First-principles data

Calculations on ZrReB4 (P-6m2) (on the lattice of NbReB4) with DFT (PBE) yield a density of electronic states g(E) within roughly 0.4 eV on either side of the Fermi level of 0.263 states/eV per atom.
Calculations on IrPd2NiGe2 (P-4m2) (+1.6% uniaxial strain along [001]) with PET-MAD-S 1.6 (machine-learned potential) yield a volume of 15 Å³ per atom.
Calculations on InGaN2 (Pmn21) (+2% uniaxial strain along [010]) with MACE-MPA-0 (machine-learned potential) yield a volume of 14 Å³ per atom.
Calculations on Pb2Si (Imm2) (+1.5% uniaxial strain along [100], other dimensions held) with DFT (LDA) yield a density of electronic states g(E) within roughly 0.2 eV on either side of the Fermi level of 0.212 states/eV per atom, a strain energy of 1.401 meV per atom and a uniaxial stress (+ tensile, − compressive) of 0.931 GPa.
Calculations on InLiO (P4/mmm) (+1.5% biaxial strain in the (001) plane, other dimensions held) with DFT (r2SCAN) yield a density of electronic states g(E) within roughly 0.2 eV on either side of the Fermi level of 0.133 states/eV per atom, a strain energy of 3.056 meV per atom and an avg. in-plane stress (+ = tension) of 2.327 GPa.
With DFT (PBEsol), we obtain for LaHg2 (P6/mmm) a ρ_0 × λ (∥ c) of 7.658 10⁻¹⁶ Ω m².
With PBE+U, we obtain for Na2CuNiF6 (P4mm) a formation energy per atom of -2.4 eV/atom.
Calculations on WMoSe4 (P-6m2) with rev-vdW-DF2 yield a calculated lowest direct bandgap of 1.336 eV. As measured, WMoSe4 (alloy, P63/mmc) has a smallest direct gap of 1.56 eV (optical absorption at room temperature).
Calculations on Al2PAs (P-4m2) (+1.2% biaxial strain in the (001) plane) with DFT (PBE) yield a calculated lowest direct bandgap of 1.409 eV.
With SevenNet-l3i5 (machine-learned potential), we obtain for LaPO4 (Cmcm) (remark: without LO-TO splitting) a highest-frequency Γ mode without LO–TO splitting of 1059 cm^-1. In the lab, LaPO4 (P21/c) shows a highest zone-centre phonon of 1092 cm⁻¹ (powder, 295 K, infrared absorption).
With DFT (PBEsol), we obtain for Co3NiGe4 (R3) a density of electronic states g(E) within roughly 0.2 eV on either side of the Fermi level of 0.469 states/eV per atom.
Calculations on SiGe5N8 (Pm) with DFT (r2SCAN) (remark: doubtful) yield an orientationally averaged effective hole mass (harmonic average) of 7.401 m₀.
With PBEsol+D3(BJ), we obtain for cubic diamond (C) (+1% biaxial strain in the (110) plane) a strain energy of 3.900 meV per atom and an avg. in-plane stress (+ = tension) of 12.25 GPa.
With DFT (PBEsol), we obtain for TaNbP2 (Pmm2) a formation energy per atom of -1.1 eV/atom.
Calculations on Si7C (P3m1) (+0.8% uniaxial strain along [11-20]) with DFT (PBE) yield a unit cell dimension a of 3.678 angstrom, a unit-cell parameter c of 12.20 angstrom, a density of 2.410 g/cm^3, a mean nearest-neighbour distance of 2.190 angstrom, a minimum distance from C to its nearest neighbors of 1.918 angstrom and a largest C–ligand distance in the first coordination shell of 1.918 angstrom.
Calculations on CuAu-ordered InGaSb2 (+1.6% uniaxial strain along [100]) with DFT (PBE) yield a calculated VBM–CBM gap of 0.0 eV. In experiments on unstrained Ga0.5In0.5Sb (alloy, F-43m), the band gap is 0.34 eV.
With hybrid DFT (HSE06), we obtain for cubic RbCdF3 a calculated lowest direct bandgap of 6.985 eV.
With DFT (PBE), we obtain for CaC2-type SrC2 a unit cell dimension a of 4.118 angstrom, a unit-cell parameter c of 6.806 angstrom, a density of 3.212 g/cm^3, a mean nearest-neighbour distance of 1.765 angstrom, a minimum distance from C to its nearest neighbors of 1.262 angstrom and a largest C–ligand distance in the first coordination shell of 1.262 angstrom. As measured, it has a = 4.11, c = 6.68 Å (tetragonal) and a density of 3.19 g/cm³ (pycnometry).
With DFT (PBEsol), we obtain for Mg4Zn3O7 (Cm) (+3% uniaxial strain along [001]) a largest Mg–ligand distance in the first coordination shell of 2.133 angstrom and an average Poisson strain of -0.618 %.
Calculations on Sc2SeTe2 (R-3m) with PBE+D3(BJ) yield a density of 5.437 g/cm^3, a mean nearest-neighbour distance of 2.816 angstrom, a unit cell dimension a of 3.930 angstrom, a unit-cell parameter c of 29.05 angstrom and a ⟨d_NN⟩ (Sc site, 6-fold coordination) of 2.816 angstrom.
With r2SCAN+D3(BJ), we obtain for 2H-WSSe (P63mc) (+1% biaxial strain in the (0001) plane) a unit cell dimension a of 3.265 angstrom, a unit-cell parameter c of 12.66 angstrom, a density of 8.378 g/cm^3, a mean nearest-neighbour distance of 2.456 angstrom, a minimum distance from Se to its nearest neighbors of 2.531 angstrom and a largest Se–ligand distance in the first coordination shell of 2.531 angstrom.
Calculations on δ-TiN with DFT (LDA) (remark: without LO-TO splitting) yield a highest-frequency Γ mode without LO–TO splitting of 553 cm^-1.
Calculations on La3ScGe3 (P-6m2) (at 3 GPa) with SevenNet-l3i5 (machine-learned potential) (remark: doubtful: it relaxed to a cell whose proportions differ from the given one's by over 8%) yield a volume of 26 Å³ per atom.
Calculations on Ga6N5P (Cm) with PET-MAD-S 1.6 (machine-learned potential) (remark: without LO-TO splitting) yield a highest-frequency Γ mode without LO–TO splitting of 677 cm^-1.